Computed values

Crystal & Symmetry & Case & Method & Remark & Top optical phonon [cm-1] & observed \\
\hline
Sr3Sc3In2C2 & P-4m2 & - & PET-OMat-S (machine-learned potential) & without LO-TO splitting & 482 & - \\
CsKNiF6 & F-43m & - & DFT (PBEsol) & without LO-TO splitting & 634 & - \\
SnSiO4 & P63 & - & SevenNet-0 (machine-learned potential) & without LO-TO splitting & 1107 & - \\
MoSSe & - & freestanding sheet, +1.2% equibiaxial in-plane strain & GFN1-xTB (tight binding) & without LO-TO splitting & 375 & - \\
FePt3Ni2 & Pmmm & - & PET-OMat-S (machine-learned potential) & without LO-TO splitting & 233 & - \\
CrHfCN & R3m & - & SevenNet-l3i5 (machine-learned potential) & not the ground state; without LO-TO splitting & 626 & - \\
Zn2SSe & P-4m2 & - & PET-MAD-S 1.6+D3(BJ) (machine-learned potential) & without LO-TO splitting & 290 & - \\
GaS & R3m & lattice parameters set to GaSe values & PBE+D3(BJ) & without LO-TO splitting & 332 & GaS (3-layer polytype, R3m): highest zone-centre phonon = 358.7 cm⁻¹ (nanostructure, Raman) \\
YSc$_2$InN$_4$ & P4/mmm & - & DFT (PBE) & without LO-TO splitting & 608 & - \\
TaNb$_6$N$_7$ & R$\bar{3}$m & - & PET-MAD-S 1.6 (machine-learned potential) & without LO-TO splitting & 535 & - \\
Ca$_2$TiSbO$_6$ & P4/mmm & - & SevenNet-0 (machine-learned potential) & without LO-TO splitting & 578 & - \\
BaSnS2 & R-3m & on the lattice of PbSnS2 & DFT (PBEsol) & without LO-TO splitting & 265 & - \\